Formula	Symmetry	Case	Method	Remark	Computed band gap Eg [eV]	expt.
cubic perovskite CaTiO3	-	-	DFT-HSE06	-	3.31	CaTiO3 (perovskite): band gap 3.5 eV (approximate value)
In2Si2O7	C2/m	+3% biaxial strain in the (100) plane, other dimensions held	DFT-PBE	-	2.67	-
NbRuRhCo	Pmmm	-	PW91	-	0.00	-
ScAlO3	R3c	-	WC	-	4.72	-
CaPbHfTiO6	Pm	-	DFT (LDA)	doubtful: the cell's symmetry or starting geometry may have kept it from a lower structure	2.66	-
SnCdO2	P4mm	-	PBE+D3(BJ)	-	0.52	-
GaAlO3	R32	-	DFT-PBE	-	4.11	GaAlO3 (alloy, R-3c): band gap 6.45 eV (film, XPS energy-loss onset)
InGa3N4	P-4m2	-	PBE0	-	2.78	InGa3N4 (alloy, P63mc): band gap 2.55 eV (film, 105 nm, 295 K, optical transmission)
Cu2NI	C2	-	PBE+D4	-	0.00	-
Zr4InAlN2	P-6m2	+2% biaxial strain in the (0001) plane, other dimensions held	DFT-PBEsol	-	0.00	-
Au2GaAl3	Pmmm	-	MS2	-	0.00	-
Al2SeS	P-6m2	-	GW (G0W0@PBE)	-	2.12	-
BiScSb2Te6	R3m	-	DFT (LDA)	-	0.39	-
MoReSe4	-	2D slab	optB88-vdW	-	0.00	-
Pt4S5Te2Se	-	2D slab	HSE03	-	1.37	-
GaAl2P2Sb	P3m1	-	DFT-PBE	doubtful: so small a gap may close between the k-points	0.03	-